First-principles data

PET-MAD-S 1.6 (machine-learned potential) run on HfSi2 in P6222 finished: volume = 16 Å³ per atom; vs observed: HfSi2 (Cmcm): volume = 16.23 Å³/atom (diffraction)
r²SCAN run on Br2ClCsPb in Cmc21 finished: volume = 37 Å³ per atom
PET-OMAD-S (machine-learned potential) run on AlGa2Ir3 in P4/mmm finished: volume = 14 Å³ per atom
r²SCAN run on IrPt4 in I4/m finished: volume = 15 Å³ per atom
r²SCAN+rVV10 run on Mo2Se2Te4W in P-6m2 finished: volume = 25 Å³ per atom
MACE-MPA-0 (machine-learned potential) run on alpha-Ti in P63/mmc, uniaxial strain ∥ [11-20]: +1% finished: volume = 17 Å³ per atom; vs observed: unstrained Ti (P63/mmc): volume = 17.66 Å³/atom (diffraction)
SevenNet-0 (machine-learned potential) run on NbO in Pm-3m, +2% equibiaxial strain in (110) finished: volume = 13 Å³ per atom; vs observed: unstrained NbO (Pm-3m): volume = 12.44 Å³/atom (diffraction)
HSE run on BaLaTe2 in C2/m finished: volume = 38 Å³ per atom